Calculated properties

## BaScTe2F (P4/mmm)
LDA results
remark: doubtful: it includes the strain energy of another functional's geometry
formation energy: -2.19 eV/atom

## YMo2Si2C (P4/mmm)
HSE results
remark: doubtful: it includes the strain energy of another functional's geometry
formation energy: -0.49 eV/atom

## Sr2Cd2In6O12Te (Fmm2)
SevenNet-0 (machine-learned potential) results
elastic Debye temperature: 198.6 K

## SrMg2PtZn (I4mm)
r²SCAN results
density: 5.765 g/cm³
mean distance to the nearest neighbour: 2.755 Å
lattice constant a: 4.361 Å
lattice constant c: 12.02 Å
mean distance from the Zn site to its 5 nearest neighbours: 2.819 Å

## ordered MgS0.25Te0.75 (Cm)
HSE results
calculated band gap: 2.79 eV

## ZrVBr6 (P-31m)
HSE06+D3(BJ) results
calculated band gap: 2.38 eV

## Ti3AlC (Pm-3m), +0.75% uniaxial strain along [110]
r2SCAN-L results
density of states within about 0.2 eV of the Fermi level: 0.604 states/eV per atom
energy relative to the unstrained cell: 0.531 meV/atom
uniaxial stress, positive in tension: 1.775 GPa

## Th3Te3H3IBr2 (Cm)
rVV10 results
shear modulus (Hill average): 18.05 GPa
Young's modulus (Hill average): 45.50 GPa
Poisson's ratio (Hill average): 0.261

## WSSe (P-6m2), strained +3.6% in shear between [1-100] and [0001]
HSE06+D3 results
calculated smallest direct gap: 1.343 eV
energy relative to the unstrained cell: 1.043 meV/atom
shear stress: 0.453 GPa
expt.: WSSe (alloy, P63/mmc): optical gap 1.77 eV (1 layer, micro-photoluminescence peak)

## Ba2SrSiO5 (I4/mcm)
r²SCAN results
remark: doubtful: the cell and its end members may not have kept one structure
energy of mixing from Ba3SiO5 and Sr3SiO5 in the I4/mcm structure: 60.96 meV/atom

## ClF (P2_1/c)
PET-OMat-S+D3(BJ) (machine-learned potential) results
remark: doubtful: it relaxed to a cell whose proportions differ from the given one's by over 8%; without LO-TO splitting
highest zone-center phonon: 641 cm-1

## CuGeF6 (P-1), -1.5% (001) biaxial strain
HSE results
lattice constant a: 4.920 Å
lattice constant b: 5.080 Å
lattice constant c: 5.219 Å
density: 4.226 g/cm³
mean distance to the nearest neighbour: 1.813 Å
shortest distance from Cu to its first shell of neighbours: 1.936 Å

## SrAu2GaSn (I-4m2)
r2SCAN+SOC results
formation energy: -0.58 eV/atom

## BaAuIn2Ge (I4mm), on the lattice of BaAuAl2Ge
HSE results
calculated band gap: 0.00 eV

## Sn2GeSiO6 (R3)
optB86b-vdW results
remark: doubtful: it includes the strain energy of another functional's geometry
formation energy: -2.01 eV/atom

## Cu3AuAl4 (P4/mmm), keeping the Rh3AuAl4 lattice
LDA results
calculated band gap: 0.00 eV